Simulation summary

Crystal & Symmetry & Case & Method & Cell volume per atom [Å^3/atom] & lab value \\
\hline
cubic ScP & Fm-3m & at 16 gigapascals & PBEsol & 16.0 & ScP (Fm-3m) at ambient pressure: volume 18.74 Å³/atom (diffraction) \\
monoclinic ordered Sn0.25Ge0.25Si0.5O2 & C2 & uniaxial [100] strain of -1.6% & rigid-ion Morse (force field) & 19.0 & - \\
hexagonal LuAlO3 & P63/mmc & biaxial ε_∥ = -1%, (10-10) plane & r2SCAN & 11.2 & - \\
rhombohedral Ca2NCl & R-3m & uniaxial [0001] strain of -3% & PBEsol & 18.1 & - \\
NaCl-type LiH & - & biaxial ε_∥ = -3%, (111) plane & PBE & 7.7 & unstrained LiH (Fm-3m): volume 8.16 Å³/atom (diffraction) \\
Ba2ZrTiO6 & Fm-3m & +1.5% biaxial strain in the (001) plane & PBEsol & 13.8 & - \\
orthorhombic LaTaN2O & Fmmm & uniaxial [010] strain of -1% & r2SCAN & 13.1 & - \\
monoclinic ordered Sn0.25Si0.25Ge0.5 & Cm & - & PBE & 25.6 & - \\
wurtzite AlN & P63mc & - & r2SCAN & 10.4 & volume 10.43 Å³/atom (diffraction) \\
rhombohedral Zn2HfSnO6 & R3 & biaxial ε_∥ = -1.2%, (11-20) plane & SevenNet-0 (machine-learned potential) & 11.6 & - \\
trigonal TaCrAlC & P-3m1 & - & MACE-MPA-0 (machine-learned potential) & 13.0 & - \\
GeYSb3Te7 & P3m1 & - & rev-vdW-DF2 & 32.0 & - \\